DFT results

| Compound | Symmetry | measured | Method | V/N [Å3/atom] |
|---|---|---|---|---|
| trigonal Co1 F6 Fe1 Li1 | P321, no. 150 | - | r²SCAN+U | 10.7 |
| monoclinic B3 O6 P1 | C2, no. 5 | - | GGA-PBE | 35.0 |
| monoclinic Ni3 O12 Os2 Ru2 | C2/m, no. 12 | - | GGA-PBE | 10.5 |
| hexagonal Bi1 Ca1 Li1 | P$\bar{6}$2m, no. 189 | - | HSE | 26.5 |
| tetragonal Mn1 Te2 Tl1 | I$\bar{4}$m2, no. 119 | - | r²SCAN | 32.3 |
| cubic perovskite CaCoH$_{3}$ | - | - | GGA-PBE | 8.7 |
| Ca2Cr2O5 | Ima2 | - | r²SCAN+U | 12.2 |
| orthorhombic B1 K3 P2 | Immm, no. 71 | B1 K3 P2 (C2/c): volume 29.20 Å³/atom (diffraction) | GGA-PBE | 30.4 |